DFT results

DFT-r2SCAN gives PN₂H [#1] an ion-clamped dielectric constant of 2.60, a lowest optical phonon frequency at Γ of 116 cm⁻¹ and a highest zone-centre vibrational frequency including the LO shift of 3531 cm⁻¹.
DFT-r2SCAN predicts that Ba3CrS5 [P63/mcm] has a maximum magnetic moment on an individual atom of 2.72 μ_B, a saturation magnetization of 0.01 T, an abs(P(E_F)) of 3 % and a magnetic energy difference ΔE = E_other − E_FM (lowest-energy other order) of -49.3 meV per magnetic atom. When Ba3CrS5 (hexagonal, dimerized face-sharing CrS6 chains, P-62c) is measured, the ordered moment is 1.03 μB (for Cr, 4 K, neutron powder diffraction).
r2SCAN+rVV10 predicts that CsC₈P [#62] has a cell volume per atom of 14.9 Å^3/atom.
r2SCAN+U gives Fe2O(AsO4) [C2/c] a maximum magnetic moment on an individual atom of 3.95 μ_B, a saturation magnetization of 0.00 T and a magnetic energy difference ΔE = E_other − E_FM (lowest-energy other order) of -56 meV per magnetic atom.